Calculated properties

IrPTe, (100)-cut slab, about 10 Å thick (on the ordered crystal's own axes); GGA-PBEsol; electron work function: 4.9 eV
TaNbW4 (P-3m1); r2SCAN meta-GGA; mean density of states in a window of roughly ±0.2 eV centred on EF: 0.427 states/eV per atom
Ir4RuSc6 (Immm); MACE-MPA-0 (machine-learned potential); E_f: -0.9 eV per atom
ScK2SbTe4 (P2/m), neutral Sc-on-Sb antisite defect, 32-atom cell; DD-r²SCANH; calculated widest band gap in the vicinity of the Fermi level: 2.053 eV; calculated energy of the lowest unoccupied state relative to the highest occupied state: 2.053 eV
AlAgS2 (P3m1), Co on the Ag site, 11.1% Co; r2SCAN meta-GGA; calculated widest band gap in the vicinity of the Fermi level: 0.947 eV; calculated energy of the lowest unoccupied state relative to the highest occupied state: 0.947 eV; vs experimental value: undoped AlAgS2 (I-42d): band gap = 3.13 eV (single crystal, room-temperature gap)
CaIn2Ir4Sn4 (I-42m), (001) surface, 9.6 Å film; HSE06 hybrid DFT; calculated band gap: 0.0 eV
TlAlNi3Y (Imma); GGA-PBEsol; E_f: -0.3 eV per atom
(1 0 0) Al4FeSc2Ge2 surface (I4/mmm), 6.0 Å film; r2SCAN meta-GGA; average distance from each atom to its closest neighbor: 2.529 Å; slab thickness between the outermost nuclei: 4.201 Å; shortest interatomic distance: 2.389 Å
La2Au4GaGe3 (C222), Si substituting for Ge (4-fold site), 1 in 9; HSE06 hybrid DFT; substitutional energy: 0.0 eV
ordered PbS0.75Se0.25 (Fmm2); Hartree-Fock; calculated widest band gap in the vicinity of the Fermi level: 4.994 eV; calculated energy of the lowest unoccupied state relative to the highest occupied state: 4.994 eV
ordered CdSi0.75Ge0.25PAs (P1); LAK (remark: doubtful: it includes the strain energy of another functional's geometry); energy relative to the composition-weighted average of CdSiPAs and CdGePAs in their Cc forms: 1.003 meV/atom
In3AgAuPtY3 (P3), neutral interstitial Pt, 27-atom cell; r2SCAN meta-GGA; maximum displacement of a host atom from its unrelaxed position: 0.498 Å
ordered Hg0.4Zn0.6S (Cm); mBJ; calculated widest band gap in the vicinity of the Fermi level: 1.951 eV; calculated energy of the lowest unoccupied state relative to the highest occupied state: 1.951 eV
BiSnInAu3 (R3), neutral interstitial Bi, 24-atom cell; r²SCAN+D3(BJ)-ATM (remark: doubtful: the cells may differ in a second way, such as a distortion that only some of them made, so their differences needn't come from the stated change); mean density of states in a window of roughly ±0.4 eV centred on EF: 0.374 states/eV per atom
ZrMoO4 (Cmmm), (100) surface, 6.7 Å film; MACE-MPA-0 (machine-learned potential); specific surface energy: 0.7 J/m2
ordered PtNi3Ge1.5Si2.5 (Pm), neutral B interstitial defect, 32-atom cell; HSE06 hybrid DFT; mean density of states in a window of roughly ±0.4 eV centred on EF: 0.232 states/eV per atom